Simulation summary

Calculations on zincblende CuF with DFT (r2SCAN) yield a mean atomic volume of 14 Å^3/atom. Calculations on AlBeHO5Si [No. 14] with optB86b-vdW yield a ΔE_f of -2.7 eV/atom. When it is measured, the formation enthalpy is -2533 kJ/mol (euclase, 298 K). With G0W0@r²SCAN, we obtain for La3LuSe6 [No. 58] (using the r2SCAN-rVV10 relaxed structure) a calculated direct band gap of 1.39 eV. Experimentally, it has a band gap of 1.26 eV (powder, diffuse reflectance). With optB88-vdW, we obtain for ISbSe [No. 62] an a-axis lattice constant of 8.837 Å, a cell length b of 4.176 Å and a cell parameter along the c axis of 10.653 Å. Experiment gives it a = 8.708, b = 4.131, c = 10.422 Å (on the paper's own axes). Calculations on double perovskite Ba2GdNbO6 [No. 87] with PBE+D3 yield a spin magnetic moment μ_S on the gadolinium atom of 6.77 μ_B. Calculations on wurtzite BeO [No. 186] (at the r2SCAN geometry) with B3LYP yield a calculated band gap of 10.2 eV. As measured, BeO (P63mc) has a band gap of 10.4 eV. With SCAN, we obtain for Ti2CS [P63/mmc] a mean atomic volume of 12 Å^3/atom. In experiments on it, the volume is 12.49 Å³/atom (diffraction). Calculations on HfO3Pb [No. 55] with r²SCAN+D4 yield a mean atomic volume of 14 Å^3/atom. In experiments on it, the volume is 14.10 Å³/atom (100 K, diffraction). With rev-vdW-DF2, we obtain for Ba2CuTeO6 [C2/m] (remark: in its own antiferromagnetic order) a magnetization M of 0.0 μB/atom. With RPBE, we obtain for CHf2In MAX phase [No. 194] an a-axis lattice constant of 3.349 Å and a cell parameter along the c axis of 15.004 Å. In experiments on CHf2In (P63/mmc), a = 3.308 Å (powder, X-ray diffraction). With vdW-DF-cx, we obtain for Os2Sc [No. 194] a spin magnetic moment μ_S on the osmium atom of 0.00 μ_B. Calculations on CoLi3MnNiO6 [No. 5] with DFT (r2SCAN) (remark: the highest polar mode's) yield a TO(Γ) frequency of 609 1/cm. Calculations on AlB2-type MgB2 [P6/mmm] with r²SCANh yield an a-axis lattice constant of 3.074 Å and a cell parameter along the c axis of 3.487 Å. Measurements on it find a = 3.086, c = 3.521 Å (hexagonal). With r²SCAN+D3, we obtain for B6Y [No. 221] a G_iso of 88.0 GPa, a polycrystalline Young's modulus E of 228 GPa, an effective isotropic Poisson ratio of 0.292, a C11 of 492 GPa, a C12 of 28.2 GPa and a C13 of 28.2 GPa. Experiment gives it a Young's modulus of 383 GPa. Calculations on chalcopyrite CdP2Sn [No. 122] with HSE06, corrected for spin-orbit coupling yield a calculated direct band gap of 1.16 eV. Experiment gives it a band gap of 1.16 eV (300 K, reflectance spectra). Calculations on strontianite (SrCO3) [Pnma] with r²SCAN0, Reuss's bound, as under hydrostatic pressure yield a B_0 of 64 GPa. In experiments on it, the bulk modulus is 58 GPa (strontianite, diamond-anvil direct volume measurement). Calculations on orthorhombic Ag8Se6Sn with optB86b-vdW (remark: it relaxed far from the starting structure) yield a ΔE_f of -0.1 eV/atom. When Ag8Se6Sn (Pmn21) is measured, the formation enthalpy is -320 kJ/mol (from the EMF of concentration cells). Calculations on F3Sb [No. 40] (using the r2SCAN-rVV10 relaxed structure) with RPA yield a cohesive energy per atom of 3.58 eV/atom. In the lab, F3Sb (Ama2) shows a cohesive energy of 3.66 eV per atom (heats of formation). Calculations on O13V6 [No. 12] with DFT (PBEsol) (remark: in its own antiferromagnetic order) yield a magnetization M of 0.0 μB/atom. Calculations on spinel CdCr2S4 [Fd-3m] with DFT (PBE) yield an a-axis lattice constant of 10.314 Å. Measurements on CdCr2S4 (Fd-3m) find a = 10.243 Å (spinel). Calculations on GeMnP2 [No. 122] with DFT (PBE) yield a ΔE_f of -0.1 eV/atom. With optB86b-vdW, we obtain for Fe2O4Ti [No. 74] a B_0 of 171 GPa. In experiments on Fe2O4Ti (spinel (low-pressure phase), Fd-3m), the bulk modulus is 144 GPa (powder, 300 K, equation-of-state fit to XRD volumes). Calculations on spinel CdS4Yb2 with PBE+D3 yield a spin magnetic moment μ_S on the ytterbium atom of 0.48 μ_B. With LAK, we obtain for D0a NbNi3 a mean atomic volume of 13 Å^3/atom. Experimentally, it has a volume of 12.44 Å³/atom (diffraction).